Computed values

Q: What does r²SCAN+rVV10 shifted to the HSE06 gap give for C32H24N6O2 in P-1?
A: The refractive index at 589 nm in a direction 41° from the b axis is 1.56, the refractive index at 589 nm for light polarized at 25° to a is 2.08 and the index of refraction at 589 nm for light polarized 22° from the c-axis is 2.16.

Q: What does r²SCAN+U+rVV10 shifted to the HSE06 gap give for Tl3PbMn2Cl9 in P-3m1?
A: The no(589 nm) is 2.02 and the index of refraction for c-polarized light (589 nm) is 2.05.

Task: estimate the r²SCAN+rVV10 shifted to the HSE06 gap result for Ba3CdU2S9 in P-3m1.
Answer: no(589 nm) 2.92 and index of refraction for c-polarized light (589 nm) 2.83

Q: What does r²SCAN shifted to the HSE06 gap give for Na4Ag2SbP in Amm2?
A: The real part of the refractive index for E ∥ a at 589 nm is 2.87, the refractive index n along [010] at λ = 589 nm is 3.17 and the index of refraction for c-polarized light (589 nm) is 4.45.

Q: What does r²SCAN+rVV10 shifted to the HSE06 gap give for AgBi2SbS6 in R3?
A: The no(589 nm) is 3.42 and the index of refraction for c-polarized light (589 nm) is 3.48.

Task: estimate the r²SCAN shifted to the HSE06 gap + spin-orbit coupling result for CsRbTlSb in Imm2.
Answer: real part of the refractive index for E ∥ a at 589 nm 3.34, refractive index n along [010] at λ = 589 nm 2.13 and index of refraction for c-polarized light (589 nm) 2.45

Task: estimate the r²SCAN+rVV10 shifted to the HSE06 gap result for C12H19Ga in P-1.
Answer: refractive index at 589 nm in a direction 36° from the b axis 1.62, refractive index at 589 nm for light polarized at 44° to a 1.80 and index of refraction at 589 nm for light polarized 17° from the c-axis 1.83

Task: estimate the r²SCAN shifted to the HSE06 gap result for Er3SiO4(SeO3)2F in Pnna.
Answer: real part of the refractive index for E ∥ a at 589 nm 1.79, refractive index n along [010] at λ = 589 nm 1.88 and index of refraction for c-polarized light (589 nm) 1.83

Q: What does r²SCAN+rVV10 shifted to the HSE06 gap give for C24H42As2Br2Pd in P-1?
A: The refractive index at 589 nm in a direction 60° from the b axis is 1.78, the refractive index at 589 nm for light polarized at 41° to a is 1.82 and the index of refraction at 589 nm for light polarized 26° from the c-axis is 1.95.

Task: estimate the r²SCAN shifted to the HSE06 gap result for Pb2CuNpO8 in C2/m.
Answer: refractive index at 589 nm for light polarized at 3° to a 2.41, index of refraction at 589 nm for light polarized perpendicular to the ab-plane 2.65 and refractive index n along [010] at λ = 589 nm 3.91

Q: What does r²SCAN+rVV10 shifted to the HSE06 gap give for Sb2OS2 in Cmc21?
A: The real part of the refractive index for E ∥ a at 589 nm is 4.44, the refractive index n along [010] at λ = 589 nm is 4.16 and the index of refraction for c-polarized light (589 nm) is 3.56.
In the lab, Sb2OS2 (kermesite, P-1) shows a refractive index of 2.75 (at 589 nm, anisotropic crystal).

Task: estimate the r²SCAN+rVV10 shifted to the HSE06 gap result for Cs2AmO2Cl4 in C2/m.
Answer: index of refraction at 589 nm for light polarized 39° from the c-axis 1.79, refractive index at 589 nm for light polarized at 48° to a 1.84 and refractive index n along [010] at λ = 589 nm 1.89

Q: What does r²SCAN+rVV10 shifted to the HSE06 gap give for LiAgIn2Te4 in I-42m?
A: The no(589 nm) is 3.17 and the index of refraction for c-polarized light (589 nm) is 3.23.

Q: What does r²SCAN shifted to the HSE06 gap give for AgMgF6 in P-1?
A: The refractive index n for 589 nm light polarised nearly normal to the b–c plane is 2.05, the refractive index n along [010] at λ = 589 nm is 2.17 and the index of refraction at 589 nm for light polarized 24° from the c-axis is 2.30.

Q: What does r²SCAN+rVV10 shifted to the HSE06 gap give for H2S in I41/acd?
A: The no(589 nm) is 1.63 and the index of refraction for c-polarized light (589 nm) is 1.71.
When H2S (Pbcm) is measured, the refractive index is 1.633 (film, at 670 nm, 80 K, two-angle laser interferometry).

Task: estimate the r²SCAN shifted to the HSE06 gap result for Li2Ca2Si2O7 in P6122.
Answer: no(589 nm) 1.64 and index of refraction for c-polarized light (589 nm) 1.66

Q: What does r²SCAN shifted to the HSE06 gap give for K2RaF4 in I41/amd?
A: The no(589 nm) is 1.46 and the index of refraction for c-polarized light (589 nm) is 1.47.

Q: What does r²SCAN+rVV10 shifted to the HSE06 gap give for Tl2PuS3 in P21/m?
A: The index of refraction at 589 nm for light polarized 22° from the c-axis is 2.96, the refractive index at 589 nm for light polarized at 17° to a is 3.04 and the refractive index n along [010] at λ = 589 nm is 3.71.

Task: estimate the r²SCAN+rVV10 shifted to the HSE06 gap result for Cs2PaSe3 in C2/m.
Answer: index of refraction at 589 nm for light polarized perpendicular to the ab-plane 2.13, refractive index n along [010] at λ = 589 nm 2.18 and real part of the refractive index for E ∥ a at 589 nm 2.19

Q: What does r²SCAN shifted to the HSE06 gap give for Bi2CuSbS5 in Cmc21?
A: The real part of the refractive index for E ∥ a at 589 nm is 4.98, the refractive index n along [010] at λ = 589 nm is 4.18 and the index of refraction for c-polarized light (589 nm) is 4.13.

Task: estimate the r²SCAN shifted to the HSE06 gap result for Cu3PuSe3 in R-3.
Answer: no(589 nm) 3.55 and index of refraction for c-polarized light (589 nm) 3.72

Q: What does r²SCAN+rVV10 shifted to the HSE06 gap give for Sr3OTe2 in C2/c?
A: The refractive index n along [010] at λ = 589 nm is 2.31, the refractive index at 589 nm for light polarized at 26° to a is 2.35 and the index of refraction at 589 nm for light polarized 29° from the c-axis is 2.37.

Task: estimate the r²SCAN shifted to the HSE06 gap result for Th2Se5 in Pbcn.
Answer: real part of the refractive index for E ∥ a at 589 nm 1.66, refractive index n along [010] at λ = 589 nm 3.38 and index of refraction for c-polarized light (589 nm) 1.65

Q: What does r²SCAN+rVV10 shifted to the HSE06 gap give for Rb3Ba2USe6 in C2/m?
A: The index of refraction at 589 nm for light polarized perpendicular to the ab-plane is 2.30, the refractive index n along [010] at λ = 589 nm is 2.41 and the real part of the refractive index for E ∥ a at 589 nm is 2.41.